{"compound": "BiSi2Zr5", "space_group": "I4/mcm, #140", "method": "r²SCAN", "interband imaginary permittivity ε″ at 3 eV": 12, "interband imaginary permittivity ε″ at 5 eV": 11}
{"compound": "NaPu(CO3)2", "space_group": "Pmc21", "method": "r²SCAN", "electron effective mass along [010] [m_0]": 29, "effective electron mass in the c direction [m_0]": 32}
{"compound": "InO4Ta", "space_group": "Pbcn, #60", "method": "r²SCAN", "In 5s PDOS per atom integrated over occupied states": 0.5, "DOS-weighted average of E − E_VBM over occupied In 5s states [eV]": -5.20, "In 5p PDOS per atom integrated over occupied states": 0.7, "DOS-weighted average of E − E_VBM over occupied In 5p states [eV]": -3.63, "Ta 5d PDOS per atom integrated over occupied states": 2.3, "DOS-weighted average of E − E_VBM over occupied Ta 5d states [eV]": -3.58}
{"compound": "AgF4KRb", "space_group": "Cmcm, #63", "method": "r²SCAN", "theoretical band-gap energy [eV]": 0.00}
{"compound": "B2NiO6Pd", "space_group": "R-3, #148", "method": "r2SCAN+U", "largest on-site spin moment (sphere-integrated) [Bohr magnetons]": 1.71}
{"compound": "GeIn3O6", "space_group": "Cmc21, #36", "method": "r²SCAN", "principal EFG component Vzz at the Ge site [×10²¹ V/m²]": 5.95, "ηQ(Ge)": 0.34, "absolute value of the nuclear quadrupole coupling constant of germanium [MHz]": 28.2, "max. NQR freq. (Ge) [MHz]": 4.65}
{"compound": "BaCa2Mg2", "space_group": "P4/mbm, #127", "method": "r²SCAN", "interband imaginary permittivity ε″ at 3 eV": 5.9, "interband imaginary permittivity ε″ at 5 eV": 2.1}
{"compound": "BaPd2SnP", "space_group": "P4/nmm", "method": "r²SCAN", "mean atoms-in-molecules (AIM) basin volume for Ba [Å³]": 24.1, "mean atoms-in-molecules (AIM) basin volume for Pd [Å³]": 20.4, "mean atoms-in-molecules (AIM) basin volume for Sn [Å³]": 23.2, "mean atoms-in-molecules (AIM) basin volume for P [Å³]": 19.5}
{"compound": "Cu4Mg2NiZn", "space_group": "P4/mmm, #123", "method": "r²SCAN", "unscreened Drude plasma energy [eV]": 6.80, "first (lowest) plasmon energy [eV]": 11.38, "plasmonic figure of merit −ε′/ε″ at 633 nm": 1.2, "solar absorptance αs (opaque) [%]": 25, "T_vis of a 10 nm film [%]": 33, "hyperbolic spectral bandwidth Δ(ħω) [eV]": 0.00}
{"compound": "Gd2MoO12Se3", "space_group": "P-1, #2", "method": "r2SCAN shifted to the HSE06 gap", "refractive index for 589 nm light polarised at an angle of 36° to the a-axis": 2.02, "refractive index at 589 nm approximately along c*": 2.10, "real part of the refractive index at 589 nm with the electric field 40° off the b axis": 2.19}
{"compound": "Ba2BiFeO6", "space_group": "Fm-3m, #225", "method": "r2SCAN+U", "minimum Fe–O interatomic distance [angstrom]": 2.02, "minimum Bi–O interatomic distance [angstrom]": 2.11, "minimum Ba–O interatomic distance [angstrom]": 2.92}
{"compound": "B2Ba4N4O", "space_group": "Cmce, #64", "method": "r²SCAN", "m*_DOS (electrons) [m_0]": 2.7, "NC (300 K) [per cm³]": 1.1e+20, "E_CB2 − E_CB1 [eV]": 0.09, "hole effective mass mp* [m_0]": 1.7, "density-of-states mass md* for holes [m_0]": 5.3, "effective density of states for holes at T = 300 K [per cm³]": 3.1e+20}
{"compound": "C6H7Cl2N", "space_group": "P-1", "method": "r2SCAN+rVV10", "ratio of bulk modulus to shear modulus": 2.32, "compressional wave velocity [km s⁻¹]": 4.08, "transverse elastic wave velocity vt [km s⁻¹]": 2.13, "mean acoustic wave velocity [km s⁻¹]": 2.39, "θ_Debye [K]": 325, "κph,min [W/(m K)]": 0.97}
{"compound": "Al5Co4Pt", "space_group": "P4/mmm, #123", "method": "r²SCAN", "plasma frequency ωp [eV]": 4.08, "root mean square (RMS) electron velocity on the Fermi surface [×10⁵ m/s]": 5.46, "ρ0 × λ [×10⁻¹⁶ Ω m²]": 17.4, "minimum plasma energy ħω_p [eV]": 4.03, "largest principal value of ωp [eV]": 4.11, "electrical resistivity times electron mean free path (ρ·λ) for transport along the best axis [×10⁻¹⁶ Ω m²]": 17.2}
{"compound": "LaCo2As2", "space_group": "I4/mmm", "method": "r²SCAN", "average interband ε₂ between 800 and 2500 nm": 25}
{"compound": "LaN2OTa", "space_group": "P21/c, #14", "method": "r²SCAN", "O 2p PDOS per atom integrated over occupied states": 4.9, "DOS-weighted average of E − E_VBM over occupied O 2p states [eV]": -3.83, "N 2p PDOS per atom integrated over occupied states": 4.1, "DOS-weighted average of E − E_VBM over occupied N 2p states [eV]": -2.46}
{"compound": "Au7GaSr2", "space_group": "P-4m2, #115", "method": "r²SCAN", "Au 5d PDOS per atom integrated over occupied states": 9.8, "centroid of the occupied Au 5d PDOS (EF = 0) [eV]": -4.42, "Ga 4s PDOS per atom integrated over occupied states": 1.6, "centroid of the occupied Ga 4s PDOS (EF = 0) [eV]": -5.87, "Ga 4p PDOS per atom integrated over occupied states": 2.4, "centroid of the occupied Ga 4p PDOS (EF = 0) [eV]": -3.29}
{"compound": "Ca2GaMg3", "space_group": "R-3m, #166", "method": "r²SCAN", "R at λ = 450 nm [%]": 59, "R at λ = 550 nm [%]": 75, "R at λ = 633 nm [%]": 75, "R at λ = 650 nm [%]": 74}
{"compound": "K3ErSc2S6", "space_group": "C2/m", "method": "r²SCAN", "formation energy [eV per atom]": -2.08}
{"compound": "Ba4Br4Si", "space_group": "C2/m, #12", "method": "r2SCAN+rVV10", "principal EFG component Vzz at the Si site [×10²¹ V/m²]": -1.00, "ηQ(Si)": 0.70}
{"compound": "tetragonal bilayer Ruddlesden–Popper La3Ni2O7", "method": "HSE", "largest unsigned sphere-projected magnetic moment among nickel sites [Bohr magnetons]": 1.43, "experiment": "La3Ni2O7 (Cmcm): ordered moment = 0.66 μB (powder, for Ni, 4 K, muon spin rotation)"}
{"compound": "Ga2PtRu", "space_group": "P4/mmm, #123", "method": "r²SCAN", "hyperbolic spectral bandwidth Δ(ħω) [eV]": 0.00, "average interband ε₂ between 800 and 2500 nm": 18}
{"compound": "Ca4Rh", "space_group": "Cmce, #64", "method": "r2SCAN+rVV10", "DOS at EF [per eV per atom]": 0.61}
{"compound": "Cl4SW", "space_group": "P-1, #2", "method": "r2SCAN+U+rVV10", "minimum W–S interatomic distance [angstrom]": 2.08, "minimum W–Cl interatomic distance [angstrom]": 2.29}